Computed values

Task: estimate the TM result for MgYAgCu (F-43m, No. 216).
Answer: volume 19 Å³/atom

Task: estimate the BEEF-vdW result for Ti3Ru (P4/mmm).
Answer: volume 16 Å³/atom

Task: estimate the PET-OMat-S (machine-learned potential) result for Pt7Pd (Fm-3m, No. 225).
Answer: volume 16 Å³/atom

Task: estimate the HSE result for MgY2O4 (Fd-3m, No. 227).
Answer: volume 14 Å³/atom

Q: What does GGA-PBEsol give for SrAg4Hg (P-6m2, No. 187)?
A: The volume is 22 Å³/atom.

Q: What does HSE give for Ti8Mo2NiPt (I4/mmm)?
A: The volume is 16 Å³/atom.

Task: estimate the GGA-PBEsol result for ordered Cd0.2Hg0.2Zn0.6Te (R3m, No. 160).
Answer: volume 30 Å³/atom

Q: What does TM give for V2Ir3Si (P4/mmm, No. 123)?
A: The volume is 13 Å³/atom.

Task: estimate the rMS-RPBEl result for YTi2N3 (I4/mmm, No. 139) (under 3 GPa).
Answer: volume 11 Å³/atom

Task: estimate the PET-OMAD-S (machine-learned potential) result for BaSrMg4Ag6 (P6/mmm) (+1.5% biaxial strain in the (10-10) plane).
Answer: volume 23 Å³/atom

Q: What does HSE give for Ca3Sn2PbTe6 (C2/m, No. 12)?
A: The volume is 33 Å³/atom.

Task: estimate the GGA-PBEsol result for NiAuCu2 (R3m, No. 160).
Answer: volume 13 Å³/atom

Task: estimate the AM05 result for rhombohedral KNbO3 (R3m) (+1% biaxial strain in the (11-20) plane).
Answer: volume 13 Å³/atom
Experiment gives unstrained KNbO3 (P4mm) a volume of 12.98 Å³/atom (diffraction).

Q: What does GGA-PBEsol give for YZrInGa (F-43m, No. 216)?
A: The volume is 22 Å³/atom.

Q: What does HSE give for Au5Tl (Cmmm, No. 65)?
A: The volume is 19 Å³/atom.

Task: estimate the GGA-PBEsol result for Nb2WAl (Fm-3m, No. 225).
Answer: volume 17 Å³/atom